Simulation summary

| formula | space group | case | observed | theory | computed smallest direct gap [eV] |
|---|---|---|---|---|---|
| BeZnS2 | P3m1 | - | - | HSE06@PBE | 4.281 |
| 2H-WSe₂ | - | - | smallest direct gap 1.78 eV (2H, single crystal, 117 K, A exciton series limit, n = 2 to 5, thickness above 200 nm, exciton absorption series) | r2SCAN+rVV10 | 1.613 |
| Zn₃CdS₄ | P3m1, No. 156 | -1% equibiaxial strain in (0001) | Cd0.25Zn0.75S (alloy, P63mc): band gap 3.2 eV (film, optical absorption) | DFT-PBEsol | 1.490 |
| YPbAsI2 | P-6m2 | - | - | optB88-vdW | 0.746 |
| NbLi₂AsO₆ | R3̄, No. 148 | - | - | HSE06@PBE | 4.557 |
| Ga₂ZnSe₄ | Ama2, No. 40 | - | Ga2ZnSe4 (defective stannite, I-42m): band gap 2.32 eV (single crystal, 298 K, optical absorption) | HSE06@PBE | 1.742 |
| zinc-blende SiGe | F4̄3m, No. 216 | - | - | DFT (LDA) | 1.082 |
| CuAlO₂ | P6₃/mmc, No. 194 | cell parameters taken from ScCuO₂ | - | HSE06+D3(BJ)-ATM | 3.554 |
| Ga₂In₃ScAs₆ | Cm, No. 8 | - | - | DFT-PBEsol | 0.177 |
| WK₂O₄ | C2/m, No. 12 | +0.8% equibiaxial strain in (001) | - | PBE0@PBE | 7.159 |
| SnGeSSe | P2₁/m, No. 11 | -0.5% equibiaxial strain in (001) | - | DFT-r2SCAN | 1.113 |
| Sn₂CdMgO₄ | Pm, No. 6 | 8 GPa | - | PBE+D3(BJ) | 1.107 |